First-principles data

At the PBE+D3(BJ) level, neutral niobium on the tellurium site (next to 3 Nb) in NbSe2Te2W [P3m1] (24-atom simulation cell) shows a density of states within about 0.4 eV of the Fermi level of 0.305 states/eV per atom. According to PBE, the (110) surface of Fe2PtNi [Pmmm] (4.3 Å film) has a surface energy of 1.84 J/m2. According to SevenNet-0 (machine-learned potential), zirconium at the niobium position in WC-type niobium nitride [P-6m2] (1 of 18 replaced) has a substitution energy of -0.71 eV. At the optB86b-vdW level, the (110) surface of LiBi [P4/mmm] (14.2 Å film) shows a computed band gap of 0.00 eV. Experiment gives bulk LiBi (P4/mmm) a band gap of 0 eV (a metal, no gap). At the optB86b-vdW level, silver at the copper position in Cd2CuGaS4 [I-42m] (1 of 5 replaced) (remark: doubtful: it includes the strain energy of another functional's geometry) shows a substitution energy of 0.26 eV. According to PBE, cobalt aluminide [Pmmn] has a density of states within about 0.2 eV of the Fermi level of 0.879 states/eV per atom, a mean Fermi velocity of 2.101 10⁵ m/s, a spin polarisation near the Fermi level of -13.91 % and a largest spin moment on one atom of 0.145 μB. At the PET-OMat-S (machine-learned potential) level, an isolated sheet of Br6FeNi2 [C2/m] (layer count 1) (remark: doubtful: it includes the strain energy of another functional's geometry) shows a formation energy of -0.54 eV/atom. At the MACE-MPA-0 (machine-learned potential) level, Pb3SSeTe(11-20) [P3m1] (4.3-Å-thick slab) shows a surface energy of 0.15 J/m2. According to PBE, AsNbPTa(010) [Imm2] (6.9-Å-thick slab) has a computed band gap of 0.00 eV. According to PET-OMAD-S (machine-learned potential), the (001) surface of WMo2 [Cmcm] (8.9 Å film) has a surface energy of 3.15 J/m2. At the PBE+D3(BJ) level, phosphorus at the selenium position (next to 3 Zr) in PtS2Se2Zr [P-3m1] (1 of 16 replaced) shows a lattice constant a of 3.660 Å, a lattice constant c of 21.49 Å, a mean distance from the doped site to its 3 nearest neighbours of 2.555 Å and a change in volume per atom of -1.008 %. At the PET-MAD-S 1.6 (machine-learned potential) level, the (110) surface of zinc-blende CdSe [F-43m] (8.8 Å film) shows a surface energy of 0.36 J/m2.